Calculated properties

rSCAN run on orthorhombic WCu in #59 finished: calculated band gap = 0.00 eV
DFT-HSE06 run on tetragonal BePbSb2 in #122, biaxially strained by +2% in the (100) plane finished: calculated band gap = 0.00 eV
DFT-r2SCAN run on TmBi2O4Br in P4/mmm, +1.5% biaxial strain in the (001) plane, other dimensions held finished: calculated band gap = 0.00 eV
TASK run on monoclinic MgSbSe2Br in #12 finished: calculated band gap = 2.41 eV
TASK run on tetragonal Ca2SSe in #123, (001) in-plane biaxial strain of +1.5%, no out-of-plane cell relaxation finished: calculated band gap = 3.70 eV
DD-r2SCANH run on orthorhombic CsHg2GaSe4 in #23 finished: calculated band gap = 2.82 eV
DFT (LDA) run on monoclinic HfSi4C5 in #8 finished: calculated band gap = 0.00 eV
DFT-PBEsol run on monoclinic RbLiCdO2 in #12 finished: calculated band gap = 1.31 eV
r2SCAN+D4 run on orthorhombic Cs2AgAs in #63, biaxially strained by +4.5% in the (001) plane finished: calculated band gap = 1.34 eV
DFT-PBEsol run on tetragonal HfZr3H8 in #139 finished: calculated band gap = 0.00 eV
DFT-HSE06 run on orthorhombic AlS in #58 finished: calculated band gap = 2.68 eV
PBE0+SOC run on rhombohedral SrMgS2O8 in #148 finished: calculated band gap = 8.97 eV
GW (G0W0 from r2SCAN) run on PbSnSTe in P21/m finished: calculated band gap = 0.83 eV
DFT-HSE06 run on monoclinic AgBi3O6 in #10 finished: calculated band gap = 1.51 eV
DFT (LDA) run on Cd3ZnTe3S in Pmm2, -2% uniaxial strain along [001] finished: calculated band gap = 0.24 eV
DFT-HSE06 run on tetragonal Ca5Cd in #123 finished: calculated band gap = 0.00 eV
DFT-r2SCAN run on tetragonal InBi in #129, biaxially strained by +0.8% in the (001) plane (remark: doubtful: it relaxed to a cell whose proportions differ from the given one's by over 8%) finished: calculated band gap = 0.00 eV
WC run on orthorhombic Al3N2P in #44, (001) in-plane biaxial strain of +1.6%, no out-of-plane cell relaxation finished: calculated band gap = 0.00 eV
DFT-HSE06 run on tetragonal BeZn3O4 in #121, at 2.5 GPa finished: calculated band gap = 3.42 eV
DFT-r2SCAN run on cubic NbOsBi in #216 finished: calculated band gap = 0.56 eV
DFT-HSE06 run on InGa3N4 in Amm2, +1% biaxial strain in the (001) plane finished: calculated band gap = 1.94 eV [measured: In0.25Ga0.75N (alloy, wurtzite, P63mc): band gap = 2.71 eV (film, spectroscopic ellipsometry)]
HSE06+D3(BJ) run on TiF in R-3m, -2% biaxial strain in the (0001) plane finished: calculated band gap = 0.00 eV
DFT-HSE06 run on tetragonal Sc4MoAl3 in #139 finished: calculated band gap = 0.00 eV
DFT (LDA) run on orthorhombic Ti2TaNbC4 in #25 finished: calculated band gap = 0.00 eV